Calculated properties

We ran AM05 on Ag1 Se1 Tl1 [#62] and found that its calculated band gap is 0.54 eV.
We ran DFT (PBEsol) on Ga2 Hg1 S4 [#5] and found that its calculated band gap is 1.62 eV. In experiments on Ga2 Hg1 S4 (defect chalcopyrite, I-4), the band gap is 2.84 eV (298 K).
When GeSi3C3Sn [P3m1] (at 3 GPa) is calculated with DFT (PBEsol), the calculated band gap is 0.00 eV.
We ran revPBE on Ga5P2As2Sb [R3m] and found that its calculated band gap is 0.00 eV.
When cubic SrTiO3 [Pm-3m] is calculated with GW (G₀W₀@PBE), the calculated band gap is 3.30 eV. Experimentally, it has a band gap of 3.25 eV (perovskite, ellipsometry).
We ran AM05 on Al1 As1 Ga2 Sb2 [#156] and found that its calculated band gap is 0.22 eV.
We ran PBE+D3(BJ) on kieserite-type MgH2SeO5 (+1.5% strain applied along the [010] axis) and found that its calculated band gap is 3.26 eV.
When Lu1 O8 Sc1 Ta2 [#8] is calculated with MS2, the calculated band gap is 3.93 eV.
When an isolated sheet of ordered In0.5Ga0.5S (+3% in-plane uniaxial strain perpendicular to the shortest lattice vector, other dimensions fixed) is calculated with DFT (PBE), the calculated band gap is 1.64 eV.
We ran vdW-DF-cx on ordered Cd0.75Zn0.25Se [#65] and found that its calculated band gap is 0.00 eV.
When Bi1 Sb1 Se1 Te2 [#160] (+2.4% [0001] uniaxial strain, lateral dimensions fixed) is calculated with PBE+D3(BJ) (remark: doubtful: the gap is so narrow that the bands may be crossed or inverted), the calculated band gap is 0.14 eV.
We ran DFT (PBEsol) on Al1 Cu1 [#187] (-2% strain applied along the [1-100] axis) and found that its calculated band gap is 0.00 eV. Experimentally, unstrained Al1 Cu1 (body-centered orthorhombic) has a band gap of 0 eV (metallic, no gap).
We ran DFT (PBE) on Al2 Ga1 N7 Sc4 [#107] (+2.25% equibiaxial strain in (110), other strain components zero) and found that its calculated band gap is 0.39 eV.
When In7P4As3 [Cm] (+2.4% biaxial strain in the (001) plane) is calculated with PBE0 (remark: doubtful: the step to a band edge, which was taken from another method's bands, may not hold here), the calculated band gap is 1.11 eV.
When an isolated sheet of C2 Nb1 Sb1 (+2.4% in-plane uniaxial strain perpendicular to the shortest lattice vector, other dimensions fixed) is calculated with HSE06@PBE, the calculated band gap is 1.34 eV.
We ran DFT-LDA on Hf2 N5 Ru3 [#139] and found that its calculated band gap is 0.00 eV.
We ran HSE06@PBE on PdZnP4 [Pc] and found that its calculated band gap is 1.06 eV.
We ran DFT (PBEsol) on Fe3SO6 [R3] (at 15 GPa) and found that its calculated band gap is 0.00 eV.
We ran DFT (PBEsol) on ordered AsSbSe0.5Te2.5 [#6] (-0.5% equibiaxial strain in (001)) (remark: doubtful: the k-points may have missed a band edge, or a crossing of bands) and found that its calculated band gap is 0.22 eV.
When Al2 B1 Ga1 N4 [#25] is calculated with r2SCAN meta-GGA, the calculated band gap is 3.41 eV.
When Au1 Cu1 Sn2 [#164] (+3% equibiaxial strain in (0001)) is calculated with PW91, the calculated band gap is 0.00 eV.
When ordered HgS0.5Te0.5 [#160] (+0.75% strain applied along the [11-20] axis) is calculated with optB88-vdW, the calculated band gap is 0.00 eV.
When Al1 B1 N1 P1 [#156] is calculated with HSE06@PBE, the calculated band gap is 2.12 eV.
When Pt1 S4 Zr1 [#10] (+3% [001] uniaxial strain, lateral dimensions fixed) is calculated with PBE0@PBE, the calculated band gap is 1.89 eV.
When GeSn3S5Se3 [Pm] is calculated with optB88-vdW, the calculated band gap is 0.41 eV.
We ran DFT (PBEsol) on 21R-SiC [#160] (+4.5% [1-100] uniaxial strain, lateral dimensions fixed) and found that its calculated band gap is 1.46 eV. In experiments on unstrained SiC (21R, R3m), the band gap is 2.86 eV (exciton energy gap, at 4.2 or 6 K).
When ordered CdSe0.2Te0.8 [#139] is calculated with HSE06 hybrid DFT, the calculated band gap is 0.00 eV. As measured, CdSe0.2Te0.8 (alloy, F-43m) has a band gap of 1.43 eV (photoluminescence).
We ran HSE06@PBE on Cd1 Pb1 S1 Se1 [#160] and found that its calculated band gap is 1.34 eV.
When Na1 Ni1 O2 [#14] (+2% equibiaxial strain in (001)) is calculated with DFT (PBEsol), the calculated band gap is 0.00 eV.
When Nb1 Se1 Te1 [#156] is calculated with LDA (VWN), the calculated band gap is 0.00 eV.
We ran TASK on ordered LiCl0.5Br0.5 [#166] (+1.5% shear, axes [1-100] and [0001]) and found that its calculated band gap is 8.04 eV.
When TeSe5 [P1] (-3% uniaxial strain along [001]) is calculated with DFT (PBEsol), the calculated band gap is 0.38 eV.